First-principles data

According to vdW-DF, tetragonal LaAuO (P4/nmm, No. 129) has a bulk modulus of 62 GPa.
At the PET-OMat-S (machine-learned potential) level, trigonal MgYNi2Si2 (P-3m1, No. 164) shows a bulk modulus of 110 GPa.
At the DFT (PBEsol) level, rhombohedral AlCdInO4 (R3m, No. 160) shows a bulk modulus of 163 GPa.
According to PET-OMAD-S (machine-learned potential), orthorhombic InAlPBi (P222_1, No. 17) has a bulk modulus of 51 GPa.
At the PET-OMat-S (machine-learned potential) level, tetragonal Sc3Ru2Si (P4/mmm, No. 123) shows a bulk modulus of 125 GPa.
At the HSE06 hybrid DFT level, ZnPdP (F-43m) shows a bulk modulus of 116 GPa.
According to DFT (PBEsol), cubic Ti4Pd3PtGe4 (P-43m, No. 215) has a bulk modulus of 153 GPa.
At the DFT (PBEsol) level, Sc2NbSiO7 (Cm) shows a bulk modulus of 133 GPa.
At the DFT (PBEsol) level, orthorhombic MgZn2Se3 (Cmc2_1, No. 36) shows a bulk modulus of 58 GPa.
According to PET-OMat-S (machine-learned potential), tetragonal NaAu2Cl3 (I4/mmm, No. 139) (remark: doubtful: it relaxed to a cell whose proportions differ from the given one's by over 8%) has a bulk modulus of 13 GPa.
According to PET-OMat-S (machine-learned potential), monoclinic LiCuGa2SeS3 (Cm, No. 8) has a bulk modulus of 57 GPa.
At the HSE12s level, Y3Pt2Ga (P4/mmm) shows a bulk modulus of 94 GPa.
At the DFT (PBEsol) level, trigonal Ta5VC6 (P-3m1, No. 164) shows a bulk modulus of 337 GPa.
According to DFT (PBEsol), trigonal TiMoCN (P-3m1, No. 164) has a bulk modulus of 319 GPa.
According to DFT (PBEsol), cubic BaPt4Cd (F-43m, No. 216) has a bulk modulus of 148 GPa.
At the MACE-MPA-0 (machine-learned potential) level, tetragonal Ag2Cu2Sn (I4mm, No. 107) shows a bulk modulus of 80 GPa.
According to PET-OMat-S (machine-learned potential), Be2CdPbSe4 (I-4) has a bulk modulus of 48 GPa.
At the DFT (PBEsol) level, CaHOAt (C2/m) shows a bulk modulus of 28 GPa.
According to DFT (PBEsol), tetragonal Ti2Ir (I4/mmm, No. 139) has a bulk modulus of 197 GPa.
At the MACE-MPA-0 (machine-learned potential) level, orthorhombic FeMnPt3Ni4 (Imm2, No. 44) shows a bulk modulus of 198 GPa.
According to DFT (PBEsol), HfTiMoNi (F-43m) has a bulk modulus of 175 GPa.
At the N12 level, tetragonal NaBaSF (P4/nmm, No. 129) shows a bulk modulus of 42 GPa.
At the PET-OMat-S (machine-learned potential) level, hexagonal Ba2AgAuAs2 (P-6m2, No. 187) shows a bulk modulus of 49 GPa.
According to DFT (PBEsol), monoclinic Cu2ZnIn2Se3S2 (Cm, No. 8) has a bulk modulus of 68 GPa.
At the rVV10 level, triclinic Hf3Se2S3Te (P1, No. 1) shows a bulk modulus of 34 GPa.
According to PET-OMat-S (machine-learned potential), TaMo6 (R-3m) has a bulk modulus of 242 GPa.
When HfGeO4 (I41/a) is measured, the bulk modulus is 242 GPa (high-pressure angle-dispersive powder X-ray diffraction). According to DFT (PBEsol), tetragonal hafnium germanate (I4_1/amd, No. 141) has a bulk modulus of 217 GPa.
At the DFT (PBEsol) level, rhombohedral La2AgC (R-3m, No. 166) shows a bulk modulus of 56 GPa.
At the DFT (PBEsol) level, cubic MoNi2 (Fd-3m, No. 227) shows a bulk modulus of 271 GPa.
At the PET-OMAD-S (machine-learned potential) level, orthorhombic NbW2C2N (Amm2, No. 38) shows a bulk modulus of 344 GPa.
At the DFT (PBEsol) level, cubic W3Ta (Pm-3n, No. 223) shows a bulk modulus of 286 GPa.
According to SevenNet-l3i5+D3(BJ) (machine-learned potential), tetragonal NaInSiO4 (I-4, No. 82) has a bulk modulus of 48 GPa.